Calculated properties

BiCuOTe in P4/nmm was studied in r2SCAN+D4, where its V/N equals 19.3 Å^3/atom.

In the lab, OsO2 (P42/mnm) shows a volume of 10.75 Å³/atom (diffraction). fluorite-type osmium(IV) oxide was studied in r2SCAN, where its V/N equals 9.4 Å^3/atom.

Within r2SCAN, Rb₃PdH₃ in P4/mbm is found to have a V/N of 24.1 Å^3/atom.

CsV₂HS₂ in P4/mmm was studied in r2SCAN+rVV10, where its V/N equals 18.9 Å^3/atom.

Experimentally, CuBr (F-43m) has a volume of 23.09 Å³/atom (diffraction). gamma-copper monobromide in F4̄3m was studied in r2SCAN+D3, where its V/N equals 22.1 Å^3/atom.

Measurements on KBiO2 (C2/c) find a volume of 18.92 Å³/atom (diffraction). Within HSE06, KBiO₂ in C2/c is found to have a V/N of 19.7 Å^3/atom.

Within r2SCAN+rVV10, AgHg₂AlS₄ in I4̄ is found to have a V/N of 23.2 Å^3/atom.

Within PBE, CeOsSi2 in Immm is found to have a V/N of 18.5 Å^3/atom.

Within PBE, PbNb₂S₂ in P3̄m1 is found to have a V/N of 21.5 Å^3/atom.

Within r2SCAN, Ba3Cu2S2F4 in I4/mmm is found to have a V/N of 19.2 Å^3/atom.

Within r2SCAN, AlGeSiAs₃ in R3m (ISPIN = 1) is found to have a V/N of 22.4 Å^3/atom.

Within r2SCAN+rVV10, IrVO₄ in P2₁2₁2 (ISPIN = 1) is found to have a V/N of 9.8 Å^3/atom.

Within PBE, Li₂FeCrO₄ in P2/c is found to have a V/N of 8.7 Å^3/atom.

CuCl₄ in P2₁/c was studied in r2SCAN, where its V/N equals 24.9 Å^3/atom.

Within r2SCAN+U, AlCrF6 in R-3 is found to have a V/N of 11.2 Å^3/atom.

Within r2SCAN, Mn₂CoH₇ in C2 is found to have a V/N of 7.9 Å^3/atom.

Rb₂PtTe in Cmcm was studied in r2SCAN, where its V/N equals 37.1 Å^3/atom.

Within r2SCAN, ScIrGa in P6̄2m is found to have a V/N of 17.0 Å^3/atom.

In experiments on CsCuCl3 (P6122), the volume is 26.94 Å³/atom (diffraction). Within r2SCAN+rVV10, caesium copper trichloride in I4/mcm is found to have a V/N of 25.2 Å^3/atom.

lithium hexahydridoplatinate(IV) in Fm3̄m was studied in PBEsol, where its V/N equals 8.0 Å^3/atom.

Experimentally, Sr2Fe2O5 (Ima2) has a volume of 13.57 Å³/atom (diffraction). Within r2SCAN, Sr₂Fe₂O₅ in Pmmm is found to have a V/N of 12.7 Å^3/atom.

When CaMg(CO3)2 (R-3) is measured, the volume is 10.65 Å³/atom (diffraction). Within PBE, dolomite calcium magnesium dicarbonate is found to have a V/N of 11.1 Å^3/atom.

EuPaCo2H6 in P4/mmm was studied in r2SCAN, where its V/N equals 9.3 Å^3/atom.

Ho₂PoS₂ in Immm was studied in r2SCAN+rVV10, where its V/N equals 30.1 Å^3/atom.